First-principles data

RuIr in C2/m by PBEsol → formation energy -0.04 eV per atom
antifluorite Be$_{2}$B, (110)-oriented surface, 9.7 Å thick film by r²SCAN (remark: doubtful: it includes the strain energy of another functional's geometry) → surface energy 2.16 J/m²
scheelite-type ZnCaF$_{4}$, (001)-oriented surface, 11.0 Å thick film by PBEsol → surface energy 0.48 J/m²
ReMoSe$_{4}$ in Cm, 2D sheet, 2-layer stack by PBE+D3(BJ) → calculated band gap 0.00 eV
W4S7Te in P3m1, Ta substituting for W (site 4 of 4), 1 in 12 by r2SCAN+rVV10 (remark: doubtful) → net spin moment of the cell 0.127 μB, largest spin moment on one atom 0.030 μB
B1 ScN, (001)-oriented surface, 6.8 Å thick film by LDA (remark: doubtful: it includes the strain energy of another functional's geometry) → surface energy 1.56 J/m²
CaMg$_{2}$Cl$_{6}$ in C2/m by HSE06 → calculated band gap 6.55 eV
Ta2WCN2 in Pm by r²SCAN → lattice constant a 5.174 Å, lattice constant b 2.889 Å, lattice constant c 5.238 Å, density 14.27 g/cm³, mean distance to the nearest neighbour 2.079 Å, mean distance from W to its 6 nearest neighbours 2.147 Å
SnGe in F-43m, (110) surface, 4.4 Å film, hydrogen-capped by PBE → calculated smallest direct gap 1.659 eV
HgCdTe$_{2}$ in P3m1, (11-20)-oriented surface, 4.6 Å thick film by HSE06 → calculated smallest direct gap 2.600 eV
B2NP in R3m, (11-20) surface, 5.8 Å film by PBEsol → surface energy 0.20 J/m²
In$_{4}$Te$_{2}$SeS in Cm by r2SCAN+D3(BJ) → volume 31.9 Å³ per atom
TiGePTe2 in R3m by PBE+D3(BJ) → density of states within about 0.2 eV of the Fermi level 0.441 states/eV per atom, shear modulus (Hill average) 20.25 GPa, Young's modulus (Hill average) 52.33 GPa, elastic constant C11 80.63 GPa, elastic constant C12 30.61 GPa, elastic constant C13 25.64 GPa
orthorhombic MgSiN$_{2}$, (010)-oriented surface, 9.7 Å thick film by PBE+D3(BJ) → calculated band gap 2.93 eV; vs measured: bulk MgSiN2 (wurtzite-type superstructure, orthorhombic, Pna21): band gap 5.6 eV (powder, X-ray absorption and emission spectroscopy)
GaInSeTe in Cm, 2D sheet, 1 layer thick by PBE+D3(BJ) → formation energy -0.30 eV per atom
hexagonal WC in P-6m2, Mo substituting for W, 12.5% Mo by LDA → density of states within about 0.4 eV of the Fermi level 0.165 states/eV per atom
WSi$_{2}$, (101) slab, approximately 9 Å thick by PBEsol → work function 5.05 eV
SnGe$_{4}$ in Cm, neutral V$_{Ge}$ (site 5 of 5), Ge-rich limit, 30-atom supercell by r²SCAN (remark: doubtful: it includes the strain energy of another functional's geometry) → formation energy 2.66 eV
IrRuO$_{4}$ in P-42$_{1}$m by PBEsol → density of states within about 0.4 eV of the Fermi level 0.487 states/eV per atom
ZnCdSSe in P3m1, (11-20)-oriented surface, 6.1 Å thick film by PBE → electron affinity 3.80 eV
TiHf2NbC4 in C2/m, (010) surface, 6.4 Å film by PBEsol → mean distance to the nearest neighbour 2.077 Å, distance between the film's outermost nuclei 4.653 Å, shortest distance between two atoms 2.022 Å
ilmenite-type SnMgO$_{3}$, (0001)-oriented surface, 9.4 Å thick film by PBEsol → surface energy 0.98 J/m²
rucklidgeite (Bi$_{2}$PbTe$_{4}$) in R-3m, neutral Cu$_{i}$, supercell size: 28 atoms, reference: pure elements by PET-OMAD-S (machine-learned potential) (remark: doubtful: it includes the strain energy of another functional's geometry) → formation energy 0.60 eV
CsHF2 in I4/mcm by PBE+D3 → volume 19.4 Å³ per atom
AlInSO$_{2}$ in P1 by MACE-MPA-0 (machine-learned potential) → shear modulus (Hill average) 35.07 GPa, Young's modulus (Hill average) 89.01 GPa, highest zone-centre vibration of the computed cell 730.5 cm⁻¹, Poisson's ratio (Hill average) 0.269, longitudinal speed of sound in a polycrystal 5.199 km/s, transverse speed of sound in a polycrystal 2.922 km/s
ZrB$_{12}$ in Fm-3m by PBEsol → lattice constant a 7.366 Å, density 3.672 g/cm³, mean distance to the nearest neighbour 1.758 Å, shortest distance between two atoms 1.677 Å; vs measured: a = 7.423 Å (cubic), density 3.611 g/cm³ (UB12 type, powder, X-ray density)
Sr4SiIBr3 in P-43m, neutral Br vacancy, 36-atom cell by HSE03 → largest spin moment on one atom 0.010 μB
CuCo in P-3m1, (10-10)-oriented surface, 8.7 Å thick film by RPBE (remark: doubtful: it includes the strain energy of another functional's geometry) → surface energy 1.89 J/m²
AlIn$_{2}$PSb$_{2}$ in Cm, (010)-oriented surface, 4.4 Å thick film by LDA → ionization energy 5.28 eV
BaPtSi, (001) film, about 10 Å thick (on the ordered crystal's own axes), with Ge for the outermost Pt by PBEsol → density of states within about 0.2 eV of the Fermi level 0.502 states/eV per atom
Ge$_{2}$BiSbS$_{5}$ in Cm by r²SCAN → volume 24.7 Å³ per atom
BiSbSeTe$_{2}$ in R3m by PBEsol+D3(BJ) → formation energy -0.21 eV per atom